Calculated properties

When the cubic perovskite PaKO₃ (310) surface is calculated with r²SCAN, the γ_surf is 1.12 J/m².

When monoclinic ScHf₅N₄ (scandium hafnium nitride) (C2/m, #12) is calculated with r2SCAN+rVV10, the bulk modulus B is 206 GPa.

We ran r²SCAN on orthorhombic Nb-Rh compound Nb₁₃Rh₃ (Amm2, #38) and found that its theoretical electronic band gap is 0.00 eV.

When Ag3CuS2 (I41/a) is calculated with r2SCANh, the theoretical electronic band gap is 1.93 eV. Experiment gives Ag3CuS2 (I41/amd) an optical gap of 1.05 eV (at room temperature, by diffuse reflectance, on a powder).